A 2D form of hexagonal MoTe2 [P-6m2] (3 layers) was studied in HISS+SOC, where its calculated E_gap equals 1.15 eV. In experiments on MoTe2 (P63/mmc), the optical gap is 1.07 eV (film, 2 layers, room-temperature photoluminescence).
A (110)-oriented film of LaCN2F (about 13 Å thick (on the ordered crystal's own axes), with Cl for the outermost F) was studied in HSE06, where its calculated E_gap equals 4.10 eV.